Computed values

[GGA-PBE] GaH₂O₄Y in Pm, (001)-plane biaxial strain: -2%: V/N = 9.7 Å^3/atom
[r²SCAN] WC-type niobium mononitride: V/N = 10.9 Å^3/atom [observed: volume = 10.44 Å³/atom (diffraction)]
[GGA-PBE] Zn2SeTe in P3m1, -2% biaxial strain in the (10-10) plane: V/N = 25.9 Å^3/atom
[SevenNet-l3i5 (machine-learned potential)] silver bismuthate (AgBiO₃) in R-3: V/N = 15.4 Å^3/atom [observed: volume = 14.81 Å³/atom (diffraction)]
[PET-OMat-S (machine-learned potential)] GaHf2NbO8 in I-4: V/N = 11.0 Å^3/atom
[SevenNet-l3i5 (machine-learned potential)] MnO₆Sr₂Ti in P4/mmm, (001)-plane biaxial strain: -0.8% (remark: not the ground state): V/N = 11.8 Å^3/atom
[MEAM (force field)] FeMnNi₆ in P4/mmm, (110)-plane biaxial strain: +2.4%: V/N = 11.6 Å^3/atom
[PET-MAD-S 1.6 (machine-learned potential)] GeMg₄Si in R-3m: V/N = 21.3 Å^3/atom
[r²SCAN] PbSi₇ in Pm: V/N = 22.1 Å^3/atom
[EAM (force field)] Ag₂Au₄NiPt in P4/mmm: V/N = 16.1 Å^3/atom
[PET-OMAD-S (machine-learned potential)] ZrVC2 in R-3m: V/N = 10.6 Å^3/atom
[EAM (force field)] Ta2WCo9 in R3m: V/N = 12.2 Å^3/atom